First-principles data

NaLi<sub>2</sub>Sc<sub>6</sub>W<sub>9</sub>Mo<sub>4</sub> (space group P4/mmm); r2SCAN; Wulff-averaged surface energy: 0.67 J/m²; surface area fraction of the dominant form on the equilibrium crystal shape: 79 %; flatness of the equilibrium crystal shape: 7.02; elongation of the Wulff shape: 1; Wulff crystal sphericity: 0.52; formation energy of a 5 nm nanoparticle: 0.231 eV per atom
Tc<sub>3</sub>C<sub>2</sub> (space group P6<sub>3</sub>/mmc); r2SCAN; incompressibility: 372 GPa
Cs<sub>2</sub>La<sub>4</sub>O<sub>4</sub>Te<sub>3</sub> (space group I4/mmm); r2SCAN; mean atomic volume: 27.3 A^3/atom
Zn<sub>8</sub>In<sub>7</sub>AlS<sub>16</sub>Cl<sub>8</sub> (space group P2); HSE06; total magnetic moment per atom: 0.00 μB per atom
La<sub>2</sub>NiSiO<sub>6</sub> (space group R-3), ion: O, by: vacancy, directions: 3; a learned potential (on structures that it relaxed and DFT didn't); E<sub>m</sub>(V_O) for 3D percolation (MLIP): 0.92 eV
K<sub>2</sub>ScSbSe<sub>4</sub> (space group R-3m), (01-18) face; r2SCAN+rVV10; ionization potential (IP): 4.28 eV
YHf<sub>2</sub>Au<sub>7</sub> (space group P4/nmm); r2SCAN; incompressibility: 147 GPa
BiCdO2Cl (space group P21/m); r2SCAN+rVV10; mean atomic volume: 18.5 A^3/atom; vs observed: volume 18.65 Å³/atom (293 K, diffraction)
AlIr<sub>2</sub>O<sub>6</sub> (space group Pbcn), (310) face; r2SCAN; vacuum work function: 6.25 eV
PrRh4Hg2B2 (space group P-31m); r2SCAN; mean atomic volume: 16.3 A^3/atom
NaCu<sub>5</sub> (space group P6/mmm); r2SCAN; shear modulus G: 46 GPa; Young's modulus of elasticity: 120 GPa
PbTi3O7 (space group P21/m), (100) surface; r2SCAN; ionization potential (IP): 5.74 eV
RaHfSe3 (space group C2/m); r2SCAN; r2SCAN electronic dielectric constant: 9.03
Mg7HfSn7GeF48 (space group P1); r2SCAN; total magnetic moment per atom: 0.00 μB per atom
Rb<sub>2</sub>BaO<sub>2</sub> (space group R-3m); r2SCAN+rVV10; total magnetic moment per atom: 0.00 μB per atom
HfSiO (space group Cmcm); r2SCAN; mean atomic volume: 14.2 A^3/atom